DFT results

Formula & Symmetry & Theory & Calculated band-gap energy [eV] & expt. \\
\hline
In$_2$Pt$_3$ & P6$_3$/mmc & r2SCAN & 0.00 & band gap = 0 eV (a metal, no gap) \\